Formula & Symmetry & Case & Functional & Remark & Result & measured \\
\hline
orthorhombic MnNbB$_{4}$ & No. 47 & uniaxial strain ∥ [010]: +1.5% & DFT (PBEsol) & - & lattice constant a 3.039 Å; length of lattice vector b 3.212 Å; lattice parameter c 5.191 Å; D$_{calc}$ 6.261 g cm⁻³; mean nearest-neighbor separation 1.924 Å; shortest Mn nearest-neighbour distance 2.332 Å & - \\
orthorhombic ordered Ga$_{0.5}$Al$_{0.25}$In$_{0.25}$As$_{0.75}$Sb$_{0.25}$ & No. 25 & -1.5% (010) biaxial strain & MACE-MPA-0 (machine-learned potential) & - & ΔE vs. the undeformed cell 3.858 meV/atom; mean biaxial stress (tension positive) -1.568 GPa & - \\
orthorhombic Mo$_{2}$WSi$_{6}$ & No. 21 & -1% (010) biaxial strain & DFT (PBEsol) & - & volume per atom 13 Å3/atom & - \\
monoclinic AlCuSSe & No. 9 & - & SevenNet-0 (machine-learned potential) & without LO-TO splitting & highest phonon wavenumber at q = 0 (without LO–TO splitting) 388 cm⁻¹ & - \\
Cd6SeSTe4 & P3 & -1.2% uniaxial strain along [1-100] & PBE0@PBE & - & calculated minimum direct band gap 1.774 eV & - \\
monoclinic ordered Ba$_{0.5}$Sr$_{0.5}$TiO$_{3}$ & No. 8 & - & AM05 & - & volume per atom 12 Å3/atom & - \\
Pb3HgSe4 & R3m & on the lattice of Cd3HgSe4 & DFT (PBEsol) & - & mean nearest-neighbor separation 2.758 Å; avg. NN distance at the Pb site (4 neighbors) 2.811 Å & - \\
hexagonal ordered AlSe$_{0.5}$S$_{0.5}$ & No. 187 & -2.25% (0001) biaxial strain & PBE+D3(BJ) & - & ΔE vs. the undeformed cell 9.372 meV/atom; mean biaxial stress (tension positive) -3.005 GPa & - \\
orthorhombic AlGaScN$_{3}$ & No. 44 & - & PET-MAD-S 1.6 (machine-learned potential) & - & bulk modulus K 231 GPa & - \\
trigonal NbTaC & No. 156 & +4.5% (10-10) biaxial strain & r2SCAN meta-GGA & - & lattice parameter c 15.56 Å; D$_{calc}$ 10.71 g cm⁻³; mean nearest-neighbor separation 2.166 Å; shortest Nb nearest-neighbour distance 2.183 Å; first-shell Nb bond distance (max.) 2.268 Å; strain perpendicular to the (10-10) plane -3.079 % & - \\
tetragonal VW$_{2}$Ti$_{2}$N$_{5}$ & No. 107 & - & PET-OMat-S (machine-learned potential) & - & formation energy -0.9 eV per atom & - \\
cubic Sn$_{2}$Ir & No. 225 & external pressure of 2 GPa & DFT (PBEsol) & - & lattice constant a 6.306 Å; D$_{calc}$ 11.38 g cm⁻³; mean nearest-neighbor separation 2.731 Å; shortest Sn nearest-neighbour distance 2.731 Å; first-shell Sn bond distance (max.) 2.731 Å; volumetric change -1.459 % & Sn2Ir (cF12, Fm-3m) at ambient pressure: a = 6.34 Å \\
orthorhombic MnCoCsF$_{6}$ & No. 74 & - & PBE+U & - & lattice constant a 7.320 Å; length of lattice vector b 7.771 Å; lattice parameter c 10.46 Å & - \\
rhombohedral W$_{2}$NbTa$_{2}$C$_{5}$ & No. 166 & external pressure of 2.5 GPa & RPBE & - & density of electronic states g(E) within roughly 0.2 eV on either side of the Fermi level 0.320 states/eV per atom & - \\
cubic Sn$_{2}$LaLiO$_{6}$ & No. 225 & - & PBEsol+D3(BJ) & - & average electron effective mass 0.20 mₑ & - \\
tetragonal Sn$_{2}$MgSr$_{2}$O$_{7}$ & No. 113 & - & LAK & - & average electron effective mass 0.41 mₑ & - \\
MgZnSSe & P3m1 & on the lattice of CdZnSSe & DFT-LDA & - & directional harmonic mean hole mass ⟨1/m$_{h}$*⟩⁻¹ 0.411 mₑ & - \\
monoclinic ordered PbS$_{0.5}$Se$_{0.5}$ & No. 15 & - & PET-OMat-S (machine-learned potential) & - & bulk modulus K 49 GPa & - \\
γ-Nb4N3 & I4/mmm & - & DFT (PBEsol) & - & lattice constant a 4.359 Å; lattice parameter c 8.581 Å; D$_{calc}$ 8.426 g cm⁻³; mean nearest-neighbor separation 2.155 Å & a = 4.382, c = 8.632 Å (tetragonal ordered); NbN0.75 (alloy, tetragonal, I4/mmm): density = 8.32 g/cm³ (300 K, 42.9 at.% N) \\
monoclinic ZnCdMg$_{4}$O$_{6}$ & No. 10 & - & DFT (PBEsol) & - & directional harmonic mean hole mass ⟨1/m$_{h}$*⟩⁻¹ 1.060 mₑ & - \\
hexagonal Ag$_{4}$NiCr & No. 180 & - & DFT (PBE) & - & lattice constant a 4.964 Å; lattice parameter c 14.30 Å & - \\
BaSr2V2O8 & R-3m & - & PBE+U & - & max. atomic spin moment m$_{s}$ 0.000 μ_B & - \\
rhombohedral ordered Hg$_{0.4}$Cd$_{0.6}$S$_{0.8}$Se$_{0.2}$ & No. 160 & - & WC & doubtful: it includes the strain energy of another functional's geometry & formation energy -0.4 eV per atom & - \\
Sn2SeTe & R-3m & on the lattice of Pb2SeTe & DFT (PBEsol) & - & softest optical mode frequency at q = 0 (negative if unstable) -49.38 cm⁻¹ & - \\
3C-gallium phosphide & - & - & vdW-DF-cx & - & volume per atom 20 Å3/atom & volume = 20.24 Å³/atom (diffraction) \\
MgAg2CrF7 & Imma & - & PBE+U & - & formation energy -2.6 eV per atom & - \\
cubic AgLi$_{3}$ & No. 225 & - & PET-MAD-S 1.6 (machine-learned potential) & - & Voigt–Reuss–Hill shear modulus 8.48 GPa; Young's modulus (Voigt–Reuss–Hill average) 22.90 GPa; elastic tensor component C$_{11}$ 27.82 GPa; elastic tensor component C$_{12}$ 24.36 GPa; elastic tensor component C$_{44}$ 20.70 GPa; Poisson's ratio (Voigt–Reuss–Hill average) 0.350 & - \\
Zn3GaPAs2 & P-6m2 & - & DFT (PBEsol) & - & formation energy 0.0 eV per atom & - \\
triclinic SbPF$_{10}$ & No. 2 & in the BiPF$_{10}$ lattice & PBE+D3 & - & average electron effective mass 1.50 mₑ & - \\
rhombohedral Sb$_{2}$Te$_{3}$ (antimony telluride) & No. 166 & +2% (0001) biaxial strain & PBEsol+D3(BJ) & - & softest optical mode frequency at q = 0 (negative if unstable) 58.03 cm⁻¹ & - \\
ZrV5CN5 & P3m1 & - & DFT (PBE) & - & density of electronic states g(E) within roughly 0.4 eV on either side of the Fermi level 0.463 states/eV per atom & - \\
Sn2Ge3Si7 & Cm & - & r2SCAN meta-GGA & - & volume per atom 23 Å3/atom & - \\